Computed values

CsCl-type RbI in Pm-3m; r²SCAN+rVV10; elastic shear modulus 9 GPa; Young's modulus of elasticity 23 GPa [experiment: RbI (Fm-3m): shear modulus 5 GPa; RbI (NaCl structure, Fm-3m): Young's modulus 13.04 GPa (polycrystal, 298 K, Voigt-Reuss-Hill average of single-crystal constants, from single-crystal elastic constants)]
BaTi2As2O in P4/mmm; r2SCAN; formation energy per atom -1.81 eV per atom
MnCl2 in P-1; r²SCAN+U; maximum local magnetic moment 4.52 μB; magnetisation μ0M 0.56 T; energy advantage of parallel spin alignment over the best alternative arrangement -14 meV per magnetic atom
FeVMoO7 in P2/m; PBE; net magnetization 0.00 μ_B/atom
TbPtBi in P63mc; r2SCAN; volumetric mass density 12.91 g/cm³; Fermi-level density of states 0.102 per eV per atom
AsSeI in R-3m; optB86b-vdW; volume 28.9 Å3/atom [experiment: AsSeI (P21/c): volume 30.09 Å³/atom (diffraction)]
OsOBr in P2/c, NM calculation; r²SCAN+rVV10; volumetric mass density 8.91 g/cm³; E_coh per atom 4.52 eV per atom; Fermi-level density of states 0.513 per eV per atom
demicheleite-(I) (BiSI) in Pnma; r2SCAN; calculated band-gap energy 2.17 eV [experiment: band gap 1.51 eV (powder, diffuse reflectance)]
TiFeCoSn in R-3m, u: 6.7, j: 0.82, double counting: fixed, kelvin: 600; PBEsol+DMFT at 600 K with U = 6.7 eV, J = 0.82 eV and a fixed double counting; smaller of the magnetic-ion shares of the valence and conduction band edge states in DMFT, taken as 0 when no gap exists or a wide band sets it 0.0 %
CsVMoCl6 in P3m1; r²SCAN+U; formation energy per atom -1.65 eV per atom
Ti6PtAlN2 in Fm-3m; r2SCAN; volumetric mass density 6.49 g/cm³; E_coh per atom 5.88 eV per atom; Fermi-level density of states 0.83 per eV per atom
LiLaSiS4 in I-4; HSE06; calculated minimum direct band gap 2.54 eV [experiment: LiLaSiS4 (Ama2): band gap 3.71 eV]
half-Heusler HfPtSn; PBE; volumetric mass density 12.55 g/cm³; formation energy ΔEcp relative to the most competing phases -172 meV/atom; E_coh per atom 6.00 eV per atom
HfNF in R-3m; DD-r²SCANH with spin-orbit coupling; calculated band-gap energy 4.23 eV
Hf5Pb in P-62m; r2SCAN; volume 22.4 Å3/atom
La2Co4Ge3Sb in Amm2; r2SCAN; net magnetization 0.39 μ_B/atom
CsPt2Zn2 in I4/mmm; r2SCAN; net magnetization 0.00 μ_B/atom
GdCo2NiB2 in Cmmm; r2SCAN; formation energy per atom -0.40 eV per atom
V(OH)Br in I41md; r²SCAN+U; maximum altermagnetic splitting ΔE_max 0.11 eV; avg. altermagnetic splitting ΔE_avg 0.022 eV; altermagnetic (AM) stabilisation energy ΔE = min(E_non-AM) − min(EAM) 3.5 meV per magnetic atom
Sr2Pd2Cd in Immm; r2SCAN; formation energy per atom -0.61 eV per atom
NiCr(BO3)2 in P1; r²SCAN+U; volume 9.3 Å3/atom
cinnabar-type HgTe; PBE; volume 33.8 Å3/atom [experiment: HgTe (F-43m): volume 33.70 Å³/atom (diffraction)]
Zr7Ti2Fe2Al8 in Amm2; the learned potential PET-OMATPES, at its own relaxed structure and not DFT's; MLIP-relaxed volume 17.90 Å3/atom; MLIP formation energy (MLIP-relaxed structures) -0.440 eV per atom; energy relative to competing phases from a machine-learning potential at its own optimized geometries 45 meV/atom
CdZn3S4 in P-43m; r2SCAN; bulk modulus 73 GPa